Simulation summary

- LiGa (space group Fd-3m): optB86b-vdW (remark: without LO-TO splitting) ω_max(Γ) 359 cm-1
- wurtzite cadmium selenide, -0.8% biaxial strain in the (0001) plane: PET-MAD-S 1.6 (machine-learned potential) (remark: without LO-TO splitting) ω_max(Γ) 186 cm-1
- HgCdSTe (space group P3m1), +1.5% uniaxial strain along [11-20]: Stillinger-Weber (force field) (remark: without LO-TO splitting) ω_max(Γ) 346 cm-1
- CuCo7 (space group P4/mmm): PET-OMat-S (machine-learned potential) (remark: without LO-TO splitting) ω_max(Γ) 257 cm-1
- GeBiSbTe4, sheet: SevenNet-0 (machine-learned potential) (remark: without LO-TO splitting) ω_max(Γ) 161 cm-1
- Sb4Si3O12 (space group I-43d): MACE-MPA-0 (machine-learned potential) (remark: without LO-TO splitting) ω_max(Γ) 933 cm-1
- α′-Ag3In (space group Pm-3m), +1.6% biaxial strain in the (111) plane: r²SCAN+D4 (remark: without LO-TO splitting) ω_max(Γ) 151 cm-1
- NbCu (space group R-3m): PET-OMat-S (machine-learned potential) (remark: without LO-TO splitting) ω_max(Γ) 221 cm-1
- Zr3TiO8 (space group I-42m): PBEsol (remark: without LO-TO splitting) ω_max(Γ) 729 cm-1
- SiZrO4 (space group Cmmm): PBEsol (remark: without LO-TO splitting) ω_max(Γ) 837 cm-1; vs expt.: SiZrO4 (zircon, tetragonal, I41/amd): highest zone-centre phonon 1008 cm⁻¹ (Raman spectroscopy)
- AlInN2 (space group R-3m): MACE-MPA-0 (machine-learned potential) (remark: without LO-TO splitting) ω_max(Γ) 614 cm-1
- silicon-II, +1.2% uniaxial strain along [110]: GFN1-xTB (tight binding) (remark: without LO-TO splitting) ω_max(Γ) 285 cm-1; vs expt.: unstrained Si (diamond cubic, Fd-3m): highest zone-centre phonon 520 cm⁻¹ (single crystal, micro-Raman)
- GaAlNSb (space group Pmm2): PBE (remark: without LO-TO splitting) ω_max(Γ) 701 cm-1
- SnAl2 (space group P-3m1), on the lattice of GaAl2: PET-MAD-S 1.6 (machine-learned potential) (remark: without LO-TO splitting) ω_max(Γ) 408 cm-1
- rock-salt lead sulfide: PET-MAD-S 1.6 (machine-learned potential) (remark: without LO-TO splitting) ω_max(Γ) 72 cm-1; vs expt.: highest zone-centre phonon 65 cm⁻¹ (at 300 K)
- Zn4SSe2Te (space group C2/m): PET-OMAD-S (machine-learned potential) (remark: without LO-TO splitting) ω_max(Γ) 210 cm-1
- In3AlP3Sb (space group Amm2): LDA (remark: without LO-TO splitting) ω_max(Γ) 413 cm-1
- cubic ceria: PBE (remark: without LO-TO splitting) ω_max(Γ) 417 cm-1; vs expt.: highest zone-centre phonon 464 cm⁻¹ (cubic fluorite, ceramic, 300 K, Raman scattering)
- wurtzite cadmium sulfide (space group P63mc): PBE (remark: without LO-TO splitting) ω_max(Γ) 280 cm-1; vs expt.: CdS (F-43m): highest zone-centre phonon 246 cm⁻¹ (film, 4.1 nm, 100 K, in situ resonant Raman)
- sodium peroxide (NaO) (space group P-62m), -2.4% biaxial strain in the (11-20) plane, other dimensions held: PBE (remark: without LO-TO splitting) ω_max(Γ) 853 cm-1; vs expt.: unstrained NaO (P-62m): highest zone-centre phonon 793 cm⁻¹ (powder, Raman spectroscopy)
- Cd5S3Te2 (space group R3m): r2SCAN (remark: without LO-TO splitting) ω_max(Γ) 287 cm-1
- Sc2BN3 (space group P-3m1): SevenNet-0 (machine-learned potential) (remark: without LO-TO splitting) ω_max(Γ) 920 cm-1
- W3GeSi5 (space group Cm): PET-OMAD-S (machine-learned potential) (remark: without LO-TO splitting) ω_max(Γ) 411 cm-1
- Ta3Mo3N4 (space group P4mm), -0.5% uniaxial strain along [110]: r2SCAN (remark: without LO-TO splitting) ω_max(Γ) 610 cm-1
- CSi3 (space group P3m1): GFN1-xTB (tight binding) (remark: without LO-TO splitting) ω_max(Γ) 631 cm-1
- HfTiB4 (space group P6/mmm), +3.6% uniaxial strain along [0001], other dimensions held: MACE-MPA-0 (machine-learned potential) (remark: without LO-TO splitting) ω_max(Γ) 772 cm-1
- NaGdO2 (space group I41/amd), +3% biaxial strain in the (001) plane, other dimensions held: PET-OMat-S (machine-learned potential) (remark: without LO-TO splitting) ω_max(Γ) 392 cm-1
- Cd2GeSiO6 (space group R3), +0.8% uniaxial strain along [0001]: r2SCAN (remark: without LO-TO splitting) ω_max(Γ) 742 cm-1
- Al2SeS (space group R3m), on the lattice of Ga2SeS: PET-OMat-S+D3(BJ) (machine-learned potential) (remark: without LO-TO splitting) ω_max(Γ) 466 cm-1
- phenacite-type germanium nitride, +2% biaxial strain in the (0001) plane: PBEsol (remark: without LO-TO splitting) ω_max(Γ) 856 cm-1; vs expt.: unstrained Ge3N4 (Fd-3m): highest zone-centre phonon 856 cm⁻¹ (powder, Raman spectroscopy)
- InAlPSb (space group P3m1): PET-OMat-S (machine-learned potential) (remark: without LO-TO splitting) ω_max(Γ) 324 cm-1
- WCrS2Se2 (space group P3m1), -1% biaxial strain in the (0001) plane: PBE+D3(BJ) (remark: without LO-TO splitting) ω_max(Γ) 470 cm-1